Simulation summary

BaS in Pm-3m / DFT-HSE06 / lattice constant a 3.820 Å / density 5.045 g/cm³ / mean distance to the nearest neighbour 3.308 Å / shortest distance from S to its first shell of neighbours 3.308 Å / longest distance from S to its first shell of neighbours 3.308 Å; vs expt.: BaS (phase not stated): density = 4.25 g/cm³ (cubic)
In2GaAl2As5 in I-4m2 / DFT-PBEsol / volume 24.9 Å³/atom
CrCu2 in I4/mmm / DFT-PBEsol (remark: not the ground state; doubtful) / formation energy 0.23 eV/atom
C8H26Al2N4 in P-1, at 6 GPa / DSH / calculated band gap 6.94 eV
beta-KrF2, at 1 GPa / mTASK / hole mass (harmonic mean over directions) 2.264 m_e
ordered GaP0.5Sb0.5 in P3m1, P3m1 order with 50% unlike pairs / DFT-r2SCAN / lattice constant a 4.084 Å / lattice constant c 13.52 Å / density 4.970 g/cm³ / mean distance to the nearest neighbour 2.443 Å
PrVO3 in Pm-3m / DFT-PBEsol / volume 11.0 Å³/atom; vs expt.: volume = 11.77 Å³/atom (diffraction)
SnGe2SSe5 in Cm, +0.8% biaxial strain in the (001) plane / r²SCAN+D3(BJ) / energy relative to the unstrained cell 1.420 meV/atom / mean in-plane stress, positive in tension 1.242 GPa